First-principles data

(10$\bar{1}$0)-oriented wurtzite InP surface, 14.5 Å film; HSE06@PBE; calculated min. direct gap: 1.459 eV; vs experiment: InP (P63mc): band gap 1.42 eV (nanostructure, 300 K, photoluminescence)